Simulation summary

DFT-r2SCAN run on Cu [Fm-3m], cleavage through a sheet of interstitial N in the (111) plane, 4.52 N per nm² or 1 per 4 primitive cells of the plane, neutral cell, cut between atomic planes 2.06 Å apart, with N on the relaxed surface after cleaving finished: work function φ (of the face with N) = 5.9 eV
RPBE//rev-vdW-DF2 run on iridium monosilicide (111) [Pnma, orthorhombic], outer planes as cut: Ir/Si2/Ir/Si at depths of 0.0/0.1/0.2/0.5 Å, axes: 5.6 × 3.3 × 6.3 Å (remark: not checked against measurements) finished: work function φ = 4.7 eV [experiment: IrSi (Pnma): work function = 5.08 eV (photoemission in UHV)]
DFT-PBEsol run on nickel monoaluminide (301) [Pm-3m, cubic], off-axis (100) (Al termination), non-reconstructed, step termination of second-lowest PBEsol energy at midpoint μ, min. coordination 6 at Al, aluminum surplus of 0.5 atoms/period after accounting for bulk and terraces (remark: not checked against measurements) finished: work function φ = 4.2 eV [experiment: NiAl (Pm-3m): work function = 4.8 eV (single crystal, (110) face)]
DFT-r2SCAN run on Mo [Im-3m], cleavage through a sheet of S on Mo sites in the (110) plane, 3.56 S per nm² or 1 per 4 primitive cells of the plane, neutral cell, cut between atomic planes 2.23 Å apart, with S on the relaxed surface after cleaving finished: work function φ (of the face with S) = 4.8 eV
rev-vdW-DF2 run on vanadium disilicide (10-12) [P6_222, hexagonal], outer planes as cut: Si/Si2/Si/Si at depths of 0.0/0.4/0.9/1.2 Å (remark: not checked against measurements) finished: work function φ = 5.1 eV [experiment: VSi2 (P6222): work function = 3.2 eV (298 K)]
optB88-vdW//rev-vdW-DF2 run on Ni2Si [Pnma], (011) surface, outer planes as cut: Ni2/Ni2/Si2/Si2 at depths of 0.0/0.9/1.0/1.9 Å, axes: 5.0 × 3.7 × 7.0 Å (remark: not checked against measurements) finished: work function φ = 4.8 eV [experiment: Ni2Si (Pnma): work function = 4.79 eV (polycrystal)]
RPBE//rev-vdW-DF2 run on titanium monosilicide (101) [Pnma, orthorhombic], outer planes as cut: Ti/Ti/TiSi/Si at depths of 0.0/0.4/1.4/1.8 Å, axes: 6.5 × 3.6 × 5.0 Å (remark: not checked against measurements) finished: work function φ = 3.5 eV
DFT-PBEsol run on ruthenium [P6_3/mmc, hexagonal], triangular cluster of 10 Ru adatoms on the (0001) surface, unreconstructed, monolayer-high, unfaulted stacking, 6×6 supercell, B-type step edges (triangular microfacets) finished: work function φ = 4.7 eV
rev-vdW-DF2 run on tantalum disilicide (10-11) [P6_422, hexagonal], outer planes as cut: Si/TaSi/Ta/TaSi at depths of 0.0/0.5/1.1/1.7 Å (remark: not checked against measurements) finished: work function φ = 4.7 eV [experiment: TaSi2 (P6222): work function = 4.71 eV (298 K)]
RPBE run on Co(0001) with Sn in a quarter of its top layer (remark: the added element's arrangement is assumed) finished: work function φ = 4.1 eV
r2SCAN+rVV10//rev-vdW-DF2 run on palladium silicide (10-11) [P-62m, hexagonal], outer planes as cut: Pd/Si/PdSi/Si at depths of 0.0/0.2/0.7/1.2 Å (remark: not checked against measurements) finished: work function φ = 4.7 eV [experiment: Pd2Si (P-62m): work function = 5.1 eV (approximate mid-value of reported values)]
RPBE//rev-vdW-DF2 run on WSi2 [I4/mmm], (101) surface, outer planes as cut: Si/Si/W/Si at depths of 0.0/1.0/2.0/3.0 Å, axes: 3.2 × 3.2 × 7.9 Å (remark: not checked against measurements) finished: work function φ = 5.5 eV [experiment: WSi2 (I4/mmm): work function = 4.7 eV (approximate mid-value of reported values)]
LDA on rescaled PBEsol geometries run on ruthenium aluminide (301) [Pm-3m, cubic], unreconstructed, vicinal to Al-ended (100), lowest-energy edge termination in PBEsol at midway chemical potentials, whose least coordinated atom is Al with 6 neighbours, with 0.5 more Al atoms per period than the crystal and its terraces would have (remark: not checked against measurements) finished: work function φ = 3.9 eV
r2SCAN+rVV10//rev-vdW-DF2 run on titanium trialuminide (110) [I4/mmm, tetragonal], outer planes as cut: AlTi/Al2/AlTi/Al2 at depths of 0.0/1.4/2.7/4.1 Å, axes: 3.8 × 3.8 × 8.6 Å (remark: not checked against measurements) finished: work function φ = 4.3 eV
r2SCAN+rVV10//rev-vdW-DF2 run on PdAl (210) [P2_13, cubic], outer planes as cut: AlPd/AlPd/Pd/Al at depths of 0.0/1.5/1.7/1.8 Å (remark: not checked against measurements) finished: work function φ = 4.3 eV
DFT-r2SCAN run on bismuth (01-12) [R-3m, rhombohedral], A7 structure, 16.6 Å slab, relaxed in the 1×1 cell, cut between atomic planes 3.07 Å apart (remark: may depend on the slab's thickness) finished: work function φ = 4.1 eV [experiment: Bi (rhombohedral, R-3m): work function = 4.34 eV]
DFT-r2SCAN run on aluminum [Fm-3m, cubic], decohesion at a (111) layer of calcium atoms substituting for aluminum, 3.63 Ca atoms/nm² (1 per 4 primitive surface cells), charge-neutral supercell, cleaved between atomic layers 2.30 Å apart, Ca on the relaxed cleavage surface finished: work function φ (of the face with Ca) = 2.2 eV
rev-vdW-DF2 run on rhodium silicide (111) [Pnma, orthorhombic], outer planes as cut: Si/Rh/Si2/Rh at depths of 0.0/0.2/0.3/0.4 Å, axes: 5.6 × 3.1 × 6.4 Å (remark: not checked against measurements) finished: work function φ = 4.8 eV
RPBE on rescaled PBEsol geometries run on titanium nitride [Fm-3m, cubic], N-terminated (111) surface, no reconstruction (remark: not checked against measurements) finished: work function φ = 6.8 eV
r2SCAN+rVV10 on rescaled PBEsol geometries run on Pt [Fm-3m], (111) surface, unreconstructed (remark: not checked against measurements) finished: work function φ = 5.8 eV [experiment: work function = 5.93 eV (fcc, single crystal, (111) face, field emission probe hole)]
RPBE//rev-vdW-DF2 run on hafnium monosilicide (201) [Pnma, orthorhombic], outer planes as cut: Hf/HfSi/Si/Si at depths of 0.0/0.6/1.2/1.5 Å, axes: 6.9 × 3.8 × 5.2 Å (remark: not checked against measurements) finished: work function φ = 4.1 eV
r2SCAN+rVV10//rev-vdW-DF2 run on Rh2Si (111) [Pnma, orthorhombic], outer planes as cut: Rh/Si/Si/Rh at depths of 0.0/0.1/0.3/0.9 Å, axes: 5.5 × 3.9 × 7.4 Å (remark: not checked against measurements) finished: work function φ = 5.0 eV
RPBE on rescaled PBEsol geometries run on Rh [Fm-3m], (11 -1 1) surface, unreconstructed, vicinal to (100) (remark: not checked against measurements) finished: work function φ = 4.8 eV
DFT-PBEsol run on Mg-alloyed Ta(110), with a top-layer Mg fraction of 0.25 (remark: the added element's arrangement is assumed) finished: work function φ = 4.3 eV